Within DFT (PBEsol), Al2GeTe (space group I-42d) is found to have a volume per atom of 26.6 Å3/atom.
Within hybrid DFT (HSE06), Al2Co2Ni2CuAg (space group Cmmm) (remark: doubtful) is found to have a volume per atom of 12.8 Å3/atom.
Within SevenNet-0 (machine-learned potential), Ca2Pt3Cu (space group R-3m) is found to have a volume per atom of 18.6 Å3/atom.
Ba8ZnHg3O12 (space group P1) was studied in hybrid DFT (HSE06), where its volume per atom equals 19.1 Å3/atom.
RhAl2 (space group P-62m) was studied in r2SCAN+SOC, where its volume per atom equals 14.3 Å3/atom.
La3Al4Ge2 (space group C2/m) was studied in DFT (PBEsol), where its volume per atom equals 23.4 Å3/atom.
ordered Ta0.5Nb1.5Ga (space group Amm2) was studied in DFT (r2SCAN), where its volume per atom equals 17.1 Å3/atom.
Within OFR2, Mo2W3Al (space group Cm) is found to have a volume per atom of 15.5 Å3/atom.
Within MACE-MPA-0 (machine-learned potential), Ru3PtGeSi3 (space group P4mm) is found to have a volume per atom of 13.3 Å3/atom.
Within rev-vdW-DF2, HfSn2S2Te4 (space group Cm) is found to have a volume per atom of 29.0 Å3/atom.
Within PET-OMat-S (machine-learned potential), FePd6Zn5 (space group C2/m) is found to have a volume per atom of 14.4 Å3/atom.
RbCaVI5Cl (space group P1) was studied in PET-OMat-S (machine-learned potential), where its volume per atom equals 43.5 Å3/atom.
Within DFT (PBEsol), Ru5Rh (space group R32) is found to have a volume per atom of 13.3 Å3/atom.
Within PET-OMat-S (machine-learned potential), CuAlSeTe (space group Cc) is found to have a volume per atom of 24.9 Å3/atom.
Cd2P3I (space group C2/c) was studied in DFT (r2SCAN), where its volume per atom equals 24.2 Å3/atom. As measured, Cd2P3I (Cc) has a volume of 23.74 Å³/atom (diffraction).
Within DFT (PBEsol), Ba2Sr6Au (space group Fm-3m) is found to have a volume per atom of 50.1 Å3/atom.
Mg4ScZn5 (space group P4/mmm) was studied in DFT (r2SCAN), where its volume per atom equals 17.5 Å3/atom.
In5AlAs6 (space group R3) was studied in DFT (r2SCAN), where its volume per atom equals 27.4 Å3/atom.
Within r2SCAN+rVV10, MgAu2F8 (space group C2/m) is found to have a volume per atom of 13.4 Å3/atom. Measurements on MgAu2F8 (P21/c) find a volume of 14.02 Å³/atom (diffraction).
Within DFT (PBEsol), Hf2Ni2AlAs (space group I-42d) is found to have a volume per atom of 16.4 Å3/atom.
Within PET-MAD-S 1.6+D3(BJ) (machine-learned potential), InSe (space group C2/m) is found to have a volume per atom of 29.4 Å3/atom.
Within DFT (r2SCAN), Nb5Te (space group Cmmm) is found to have a volume per atom of 18.5 Å3/atom.
Li2Ba2ZrS5 (space group C2/m) was studied in hybrid DFT (HSE06), where its volume per atom equals 23.3 Å3/atom.
Within SevenNet-0 (machine-learned potential), Zr3Ni4BiAsSb2 (space group I222) is found to have a volume per atom of 20.3 Å3/atom.